Task: estimate the rev-vdW-DF2 result for a neutral missing silicon atom (v_Si) (6-fold site) in NbReSi in P31m, #157 (supercell size: 27 atoms, reference: pure elements) (remark: doubtful: it includes the strain energy of another functional's geometry).
Answer: formation energy 1.07 eV

Q: What does GGA-PBE give for Hf6C5 in C2/m, #12?
A: The density of states within about 0.4 eV of the Fermi level is 0.231 states/eV per atom.

Q: What does optB88-vdW give for a neutral selenium-on-sulfur antisite defect (Se_S) in TaWSSe3 in P3m1, #156 (supercell size: 24 atoms)?
A: The density of states within about 0.4 eV of the Fermi level is 0.361 states/eV per atom.

Task: estimate the Stillinger-Weber (force field) result for Cd5STe4 in R3m, #160.
Answer: volume 32.0 Å³/atom

Experiment gives MgSiN2 (wurtzite-type superstructure, orthorhombic, Pna21) a band gap of 5.6 eV (powder, X-ray absorption and emission spectroscopy).
Q: What does GGA-PBEsol give for chalcopyrite MgSiN2 in I-42d, #122?
A: The calculated band gap is 3.36 eV.

Task: estimate the GGA-PBE result for the (11-20) surface of AgBiAsI in R3m, #160 (film thickness 6.2 Å).
Answer: mean distance to the nearest neighbour 2.757 Å, distance between the film's outermost nuclei 4.905 Å and shortest distance between two atoms 2.598 Å

Q: What does MACE-MPA-0+D3(BJ) (machine-learned potential) give for a neutral missing zinc atom (v_Zn) in spinel LiZnNbO4 (supercell size: 28 atoms, reference: pure elements)?
A: The formation energy is 5.12 eV.

Q: What does PBE+D3(BJ) give for a freestanding sheet of BiInSe2Te in R3m, #160 (2L) (remark: doubtful)?
A: The ionization energy is 5.29 eV.